First-principles data

| Formula | Space group | System | Functional | Remark | Result | lab value |
|---|---|---|---|---|---|---|
| MgZnO2 | #31 | - | DFT-PBE | without LO-TO splitting | maximum zone-center phonon frequency (no LO-TO splitting) 532 1/cm | - |
| Cu3Fe2Ni5 | P4/mmm | - | WC | - | magnetic moment per atom 0.81 μB per atom | - |
| Ge4OS3 | #6 | -2.4% strain along [010], no Poisson relaxation | HSE06@PBE | doubtful: differences from other cells or methods may come from unequal k-meshes, smearings or other settings | calculated smallest valence-to-conduction band gap at the same k-point 1.819 eV | - |
| rhombohedral BaTiO3 | - | [0001] axis strained uniaxially by -3% | GW (G₀W₀@PBE) | - | calculated smallest valence-to-conduction band gap at the same k-point 3.608 eV | unstrained BaTiO3 (tetragonal, P4mm): smallest direct gap = 3.13 eV (single crystal, 298 K, from k^2 extrapolation, optical absorption edge) |
| VSe2 | - | sheet, +1.5% biaxial strain in its plane | MACE-MPA-0 (machine-learned potential) | not the ground state | strain energy per atom 3.431 meV/atom; mean in-plane 2D stress (positive = tensile) 1.098 N/m | - |
| Pb2SnTiO6 | P4mm | - | DFT-PBEsol | - | K_0 121 GPa | - |
| WSe3 | #12 | - | DFT-PBEsol | - | formation energy from the elements -0.07 eV per atom | - |
| GaIn2As3 | #63 | at p = 4 GPa | DFT-PBEsol | - | V/N 23.5 A^3/atom | - |
| InGa2AlO6 | R3 | - | HSE06@PBE | - | calculated E_gap 4.33 eV | - |
| Cu2CdSnO4 | #12 | (001) biaxial strain, ε_∥ = +1.5%, ε_⊥ = 0 | LDA+U | doubtful: the gap is so narrow that the bands may be crossed or inverted | calculated smallest valence-to-conduction band gap at the same k-point 0.462 eV | - |
| SnGe3Si2N8 | #44 | (001) in-plane biaxial strain of -1% | DFT-PBEsol | - | lattice constant a 5.738 Å; b 5.780 Å; unit-cell edge length c 8.315 Å; density 6.080 g/cm³; mean NN distance 1.912 Å; shortest bond length from Si to its first coordination sphere 1.878 Å | - |
| ZrTi3O8 | Cm | - | DFT-PBEsol | - | V/N 12.1 A^3/atom | - |
| Fe3Ni2 | #12 | [001] axis strained uniaxially by -2.25% | DFT (r2SCAN) | - | magnetic moment per atom 1.90 μB per atom | unstrained Fe0.6Ni0.4 (alloy, Fm-3m): saturation moment per atom = 1.673 μB (5 K, SQUID magnetometry) |
| SrZrSi2 | #38 | (001) biaxial strain, ε_∥ = +1%, ε_⊥ = 0 | DFT-PBE | - | total DOS at the Fermi energy 0.523 states/eV per atom; Fermi velocity averaged over the Fermi surface 3.914 10⁵ m/s | - |
| Hg5S3Se2 | #160 | - | Stillinger-Weber (force field) | - | shear modulus (VRH average) 21.82 GPa; isotropic Young's modulus in the Voigt–Reuss–Hill (VRH) scheme 58.50 GPa; stiffness matrix element C11 93.30 GPa; stiffness matrix element C12 47.04 GPa; stiffness matrix element C13 43.35 GPa; stiffness matrix element C33 96.10 GPa | - |
| AuTe2I | #51 | (001) in-plane biaxial strain of +2.4% | PET-OMat-S (machine-learned potential) | - | strain energy per atom 6.757 meV/atom; half-trace of the in-plane stress tensor (compression negative) 1.416 GPa | - |